Simulation summary

Within PW91, BaNCTeCl [P21/m] (-1.2% biaxial strain in the (100) plane) is found to have a calculated Eg (direct) of 2.670 eV.

Within GGA-PBE, alpha-quartz SiO2 [No. 154] ((0001) in-plane biaxial strain of +3.6%, no out-of-plane cell relaxation) is found to have an electron effective mass of 3.33 m_0. When SiO2 (amorphous) is measured, the electron mass is 0.5 m_e (film, tunnelling effective mass, thermally grown thin oxide, Fowler-Nordheim tunnelling).

Within SevenNet-l3i5 (machine-learned potential), AlCu2Pt2 [No. 139] (remark: doubtful: it relaxed to a cell whose proportions differ from the given one's by over 8%; without LO-TO splitting) is found to have a maximum zone-center phonon frequency (no LO-TO splitting) of 339 1/cm.

Al2ScLuO6 [No. 146] was studied in HSE, where its calculated Eg equals 6.8 eV.

LuAuSSe [No. 160] was studied in SevenNet-l3i5 (machine-learned potential), where its lowest zone-centre optic mode frequency (negative when imaginary) equals 48.96 1/cm.

Within r²SCAN, hexagonal Li3P [No. 194] ((0001) in-plane biaxial strain of +3%, no out-of-plane cell relaxation) is found to have a calculated Eg of 1.2 eV.

Co4MoTi [No. 216] (ε_[111] = +0.5%, uniaxial) was studied in GGA-PBEsol, where its unit cell dimension a equals 6.555 Å, its mass per unit volume equals 8.951 g/cc, its mean NN distance equals 2.442 Å, its distance from cobalt to the closest atom in its first coordination shell equals 2.304 Å, its maximum first-shell bond length around cobalt equals 2.331 Å and its mean lateral strain ε_lat equals -0.129 %.

Within r²SCAN, iridarsenite (IrAs2) [P21/c] is found to have a cell volume per atom of 18 Å³ per atom. In the lab, IrAs2 (P21/c) shows a volume of 17.34 Å³/atom (diffraction).

Within PBE+D3(BJ), MoSeTe [P63mc] (-1% biaxial strain in the (0001) plane) is found to have a cell volume per atom of 21 Å³ per atom.

Within GGA-PBEsol, SiC [No. 186] ((0001) in-plane biaxial strain of +1%, no out-of-plane cell relaxation) is found to have an electron effective mass of 0.48 m_0. As measured, unstrained SiC (6H, P63mc) has an electron mass of 0.61 m_e.

Within r²SCAN, ordered ZnSn0.5Ge0.5O3 [No. 146] ((0001) in-plane biaxial strain of +0.75%) is found to have a unit cell dimension a of 5.196 Å, a cell parameter along the c axis of 13.81 Å, a mass per unit volume of 6.450 g/cc, a mean NN distance of 1.954 Å, a distance from tin to the closest atom in its first coordination shell of 2.043 Å and a maximum first-shell bond length around tin of 2.110 Å.

FeNaKF4 [No. 107] (ε_[001] = -2%, uniaxial) was studied in GGA-PBEsol, where its net spin moment equals 0.0 μ_B/atom.

Within LDA, SnAgFeSb [No. 31] (remark: doubtful: it includes the strain energy of another functional's geometry) is found to have an E_f of 0.3 eV atom⁻¹.

Within PET-MAD-S 1.6 (machine-learned potential), W4Ti3 [No. 69] is found to have an E_f of 0.0 eV atom⁻¹.

Within GGA-PBE, Pt3Bi2Se2 [I213] (+2% uniaxial strain along [110]) is found to have a cell volume per atom of 23 Å³ per atom.

Within PBE+D3(BJ), ZnSn3O4 [No. 2] is found to have a cell volume per atom of 17 Å³ per atom.

Within PET-OMAD-S (machine-learned potential), CuPt-ordered GaP0.5As0.5 (ε_[11-20] = +2%, uniaxial) is found to have a strain energy of 2.613 meV per atom and a uniaxial stress (tension positive) of 1.972 GPa.

Within GGA-PBE, B1 SrSe is found to have a Poisson's ratio (Voigt–Reuss–Hill average) of 0.231, a polycrystalline P-wave velocity of 4.180 km s⁻¹, a transverse acoustic velocity vT in polycrystalline form of 2.472 km s⁻¹ and an elastic Debye temperature θD of 258.6 K.

Mo2WN3 [No. 12] was studied in r²SCAN, where its distance from tungsten to the closest atom in its first coordination shell equals 2.156 Å and its maximum first-shell bond length around tungsten equals 2.176 Å.

Al12CuIr3 [No. 25] (at a pressure of 5 GPa) was studied in GGA-PBE, where its near-Fermi-level density of states (DOS, window half-width ≈ 0.4 eV) equals 0.253 states/eV per atom.

Within r²SCAN, bcc Fe [Im-3m] is found to have a near-Fermi-level density of states (DOS, window half-width ≈ 0.2 eV) of 0.751 states/eV per atom, an average vF of 4.414 10⁵ m/s, a spin polarisation of the electronic states near the Fermi level of -67.75 %, a largest atomic spin magnetic moment of 2.698 Bohr magnetons, a Drude ħω_p (rms average over x, y and z) of 6.944 eV and a directionally averaged resistivity–mean free path product of 6.599 10⁻¹⁶ Ω m². When Fe (Im-3m) is measured, the ordered moment is 2.18 μB (for Fe, net of 3d and 4s parts, neutron diffraction) and the plasma energy is 4.1 eV.

Within LDA, BiNiSc [No. 216] (lattice parameters set to ScNiSb values) is found to have a net spin moment of 0.0 μ_B/atom.

Within GGA-PBEsol, ZrN [No. 194] ((0001) in-plane biaxial strain of -4.5%, no out-of-plane cell relaxation) (remark: without LO-TO splitting) is found to have a maximum zone-center phonon frequency (no LO-TO splitting) of 697 1/cm.

Within LDA, Ni2SrSb2 [No. 115] (remark: doubtful) is found to have a near-Fermi-level density of states (DOS, window half-width ≈ 0.2 eV) of 0.441 states/eV per atom.

Within MACE-MPA-0 (machine-learned potential), HfZnMgSiO6 [No. 146] is found to have a cell volume per atom of 10 Å³ per atom.

Within GGA-PBE, a sheet of SnO (both in-plane lattice constants changed by +2%) is found to have an ionization potential (IP) of 5.3 eV.

Within LAK, SnNbPb2O6 [No. 123] is found to have a near-Fermi-level density of states (DOS, window half-width ≈ 0.2 eV) of 0.368 states/eV per atom.

Ba3HfSn2O9 [Cmmm] was studied in GGA-PBE (remark: doubtful), where its direction-averaged hole mass mh (harmonic mean) equals 1.140 m_0.

NbTa2Ge6 [No. 21] was studied in GGA-PBE, where its near-Fermi-level density of states (DOS, window half-width ≈ 0.2 eV) equals 0.392 states/eV per atom.

GaCd2Ni3 [No. 123] was studied in MACE-MPA-0 (machine-learned potential), where its modulus of rigidity (Hill average) equals 39.93 GPa, its Hill Young's modulus EH equals 107.2 GPa, its stiffness matrix element C11 equals 140.1 GPa, its stiffness matrix element C12 equals 95.06 GPa, its stiffness matrix element C13 equals 104.3 GPa and its stiffness matrix element C33 equals 138.0 GPa.

Within HSE, LuYMgO4 [No. 107] is found to have a calculated Eg (direct) of 4.966 eV.

Within PW91, LiMn [No. 221] (remark: doubtful) is found to have a near-Fermi-level density of states (DOS, window half-width ≈ 0.4 eV) of 1.033 states/eV per atom.